crystal	symmetry	case	observed	functional	remark	result
elpasolite Cs2AgBiBr6	-	at 1.5 GPa	-	GGA-PBEsol	-	mean electron mass 0.27 m_e
tetragonal MnCd2	P4/mmm, No. 123	on the lattice of MnAl2	-	TM	-	density of states within about 0.2 eV of the Fermi level 0.836 states/eV per atom; spin polarisation near the Fermi level -51.68 %; largest spin moment on one atom 2.452 μB
CsK2Cr3Te6	C2/m	no spin	-	optPBE-vdW	doubtful: it includes the strain energy of another functional's geometry	energy relative to the ferromagnetic start 1299 meV per Cr atom
RbCrSnSe4	P1	-	-	HSE	-	net moment 0.4 μB/atom
monoclinic TlNbOBr4	C2, No. 5	+1.6% biaxial strain in the (010) plane, other dimensions held	-	r²SCAN+rVV10	doubtful: the k-points may have missed a band edge, or a crossing of bands	mean electron mass 0.93 m_e
orthorhombic ZnMg4SeTe4	Imm2, No. 44	-	-	r²SCAN	-	mean electron mass 0.21 m_e
rhombohedral BaNiS2O8	R-3, No. 148	-	-	SevenNet-0 (machine-learned potential)	-	bulk modulus 51 GPa
cubic NbAs2	Pa-3, No. 205	-	-	GGA-PBEsol	-	density of states within about 0.4 eV of the Fermi level 1.236 states/eV per atom; energy relative to the C2/m structure 776.1 meV/atom
Cd3Zn2STe4	Cm	-	-	PET-OMAD-S (machine-learned potential)	-	volume 30 Å³/atom
hexagonal ScRhGe	P-62m, No. 189	+1.6% uniaxial strain along [11-20], other dimensions held	-	HSE	-	computed band gap 0.0 eV
BaSrAg2Au2Sn2Se8	P2	-1% biaxial strain in the (001) plane	-	GGA-PBEsol	doubtful: the gap is so narrow that the bands may be crossed or inverted	computed band gap 0.1 eV
monoclinic C6H4BrNO	P2_1, No. 4	at 4 GPa	-	HSE06+D3	-	longest distance from C to its first shell of neighbours 1.410 Å; change in volume -21.56 %
Sc2MnCuSi4	Amm2	on the lattice of Sc2MnCuGa4	-	GGA-PBEsol	-	mean distance to the nearest neighbour 2.526 Å; mean distance from the Si site to its 12 nearest neighbours 2.833 Å
tetragonal Sr2AlTaO6	P4/mmm, No. 123	started as P4/mmm (form 2)	-	RS-DDH	-	computed smallest direct gap 3.587 eV
RbNiO6I	P312	at 3 GPa	-	r²SCAN	-	mean electron mass 2.95 m_e
rhombohedral Sb4Te2S	R-3m, No. 166	-	-	vdW-DF3-opt2	-	energy of formation -0.1 eV/atom
tetragonal NaAlSe2	I-42d, No. 122	-1.6% uniaxial strain along [110]	-	GGA-PBEsol	-	hole mass (harmonic mean over directions) 0.547 m_e; energy relative to the unstrained cell 0.011 meV/atom; uniaxial stress, positive in tension 0.002 GPa
trigonal Ti2C	P-3m1, No. 164	-	-	GGA-PBEsol	-	density of states within about 0.2 eV of the Fermi level 0.759 states/eV per atom; mean Fermi velocity 2.461 10⁵ m/s; shear modulus (Hill average) 65.14 GPa; Young's modulus (Hill average) 169.3 GPa; elastic constant C11 352.3 GPa; elastic constant C12 60.70 GPa
hexagonal close-packed Ar	-	at 1 GPa	Ar (solid, Fm-3m) at ambient pressure: electron mass 0.5 m_e (from Wannier series of Xe impurity, impurity exciton spectra)	HISS	-	mean electron mass 0.55 m_e
tetragonal C24H20Si	P-42_1c, No. 114	-	-	r²SCAN+D3(BJ)	-	computed smallest direct gap 4.359 eV
trigonal Ga6N2P3As	P3m1, No. 156	-	-	MN15	-	computed band gap 1.3 eV
WPt4Ag3	I4/mmm	-	-	optB88-vdW	doubtful: it includes the strain energy of another functional's geometry	energy of formation 0.0 eV/atom
rhombohedral CaLa2SiO6	R-3, No. 148	-	-	HSE	-	bulk modulus 154 GPa
orthorhombic ZrIr2Si	Cmcm, No. 63	-	-	r²SCAN	-	lattice constant a 3.728 Å; lattice constant b 9.657 Å; lattice constant c 6.913 Å; density 13.45 g/cm³; mean distance to the nearest neighbour 2.511 Å; shortest distance from Zr to its first shell of neighbours 2.731 Å
monteponite (CdO)	-	-	volume 12.94 Å³/atom (diffraction)	PET-OMat-S (machine-learned potential)	-	volume 14 Å³/atom
Zr3NbCN3	P4/mmm	-	-	HSE	-	energy of formation -1.5 eV/atom
rhombohedral Pt	R-3m, No. 166	-	Pt (Fm-3m): band gap 0 eV (a metal, no gap)	HISS+SOC	-	computed band gap 0.0 eV
HfRe2S3Se2Te	Cm	-1.6% biaxial strain in the (001) plane	-	r²SCAN+rVV10	-	volume 20 Å³/atom
cubic RbReF6	Fm-3m, No. 225	-	-	SevenNet-0 (machine-learned potential)	without LO-TO splitting	top optical phonon 609 cm-1
orthorhombic Sr2HgAsSb	Cmc2_1, No. 36	+1% biaxial strain in the (001) plane, other dimensions held	-	GW (G0W0 from r²SCAN)	-	computed smallest direct gap 0.384 eV
orthorhombic Cu4CdHgCl8	Amm2, No. 38	on the lattice of Cu4CdHgBr8	-	r²SCAN+D3(BJ)	-	computed smallest direct gap 0.540 eV
monoclinic Si4H8N2S2	C2/c, No. 15	-	-	LDA	-	mean electron mass 1.10 m_e